Simulation summary

Compound & Symmetry & System & Method & Remark & Result & experiment \\
\hline
Zr$_4$N$_3$ & C2/m & - & r2SCAN+SOC & doubtful: it includes the strain energy of another functional's geometry & formation energy -1.71 eV atom⁻¹ & - \\
NaMnAsO$_4$ & I$\bar{4}$ & - & HSEsol & - & largest local spin magnetic moment μ$_{spin}$ 4.510 Bohr magnetons & - \\
SnIn$_2$Se$_4$ & R$\bar{3}$m & - & rev-vdW-DF2 & doubtful: two programs disagree under rev-vdW-DF2 & mean atomic volume 26.2 Å³ per atom & - \\
tetragonal intermetallic MoWIr4Al2 & No. 123 & - & PBEsol & - & mean atomic volume 14.0 Å³ per atom & - \\
AgAl$_2$S$_4$ & P$\bar{4}$2m & - & HSE06 & - & DOS within ~0.2 eV of E$_F$ 0.507 states/eV per atom; Hill-averaged shear modulus G$_H$ 14.10 GPa; polycrystalline Young's modulus (Hill) 38.05 GPa; elastic modulus C$_{11}$ 61.10 GPa; elastic modulus C$_{12}$ 49.54 GPa; elastic modulus C$_{13}$ 26.57 GPa & - \\
BaNiSe$_2$O$_8$ & R$\bar{3}$ & - & MS0 & - & mean atomic volume 13.8 Å³ per atom & - \\
Co4P4Se3S & R3 & +2% biaxial strain in the (11-20) plane & SCAN0 & - & computed E$_g$ (direct) 3.057 eV & - \\
CdHg4Se2Te3 & I-4m2 & - & r²SCAN & - & frequency of the lowest Γ-point optical mode (negative values denote imaginary frequencies) 15.33 cm⁻¹ & - \\
HfTa$_5$Si$_4$ & P4/m & - & PBEsol & - & DOS within ~0.2 eV of E$_F$ 0.504 states/eV per atom & - \\
strontium hexafluoroaurate & P$\bar{4}$m2 & - & HSE06+D3 & - & mean atomic volume 16.9 Å³ per atom & - \\
YZn$_2$In & Cmcm & - & PBEsol & - & mean atomic volume 19.6 Å³ per atom & - \\
La$_2$Ir$_4$GeSi$_3$ & P$\bar{4}$m2 & - & N12 & doubtful & DOS within ~0.2 eV of E$_F$ 0.593 states/eV per atom & - \\
strontium hexafluoroplumbate & R$\bar{3}$ & - & r2SCAN+D3(BJ) & doubtful & hole conductivity effective mass (directional harmonic mean) 2.626 mₑ & - \\
Mg$_3$Cu$_4$Sn & I4/mmm & - & PET-OMat-S (machine-learned potential) & without LO-TO splitting & highest-frequency Γ mode without LO–TO splitting 280 cm⁻¹ & - \\
Pd2CuSn & Fm-3m & at 4 GPa & r²SCAN & - & theoretical density 10.92 g/cm^3; mean nearest-neighbour distance 2.692 Å; minimum nearest-neighbour distance for Pd 2.692 Å & Pd2CuSn (cabriite, Pmmm) at ambient pressure: density 11.1 g/cm³ \\
TaNbS4 & P-3m1 & +2% biaxial strain in the (0001) plane & r2SCAN+D3(BJ) & - & mean atomic volume 19.9 Å³ per atom & - \\
Cs2CrClBr5 & I4mm & spins ferromagnetic & PBEsol & - & magnetic moment 0.23 μ_B/atom & - \\
Al$_4$PAsSb$_2$ & I$\bar{4}$2m & - & MACE-MPA-0 (machine-learned potential) & - & formation energy -0.32 eV atom⁻¹ & - \\
LaCu$_3$Al$_2$ & P6/mmm & - & r²SCAN & - & theoretical density 6.313 g/cm^3; mean nearest-neighbour distance 2.628 Å; a-axis length 5.412 Å; lattice parameter c 3.977 Å; average of the 8 shortest interatomic distances from the Cu site 2.617 Å & - \\
bismuth oxytelluride & I4/mmm & (100) biaxial strain, ε = +1.6% & r²SCAN & - & computed band gap 0.00 eV & - \\
Ag4Ge2S4TeSe & Cm & +2% biaxial strain in the (001) plane & PBEsol & - & mean atomic volume 24.0 Å³ per atom & - \\
potassium peroxide & Cmce & +1.5% uniaxial deformation along [100] & PET-MAD-S 1.6+D3(BJ) (machine-learned potential) & - & strain energy 0.728 meV per atom; uniaxial tensile stress (negative in compression) 0.858 GPa & - \\
BaZrN$_2$ & P4/nmm & -1.5% uniaxial deformation along [001] & HSE06 & - & computed E$_g$ (direct) 2.081 eV; hole conductivity effective mass (directional harmonic mean) 0.533 mₑ; strain energy 1.429 meV per atom; uniaxial tensile stress (negative in compression) -1.597 GPa & unstrained BaZrN2 (P4/nmm): smallest direct gap 1.99 eV (298 K, diffuse reflectance) \\
La$_2$ScAlO$_6$ & C2/m & - & SCAN+rVV10 & doubtful: it includes the strain energy of another functional's geometry & formation energy -3.86 eV atom⁻¹ & - \\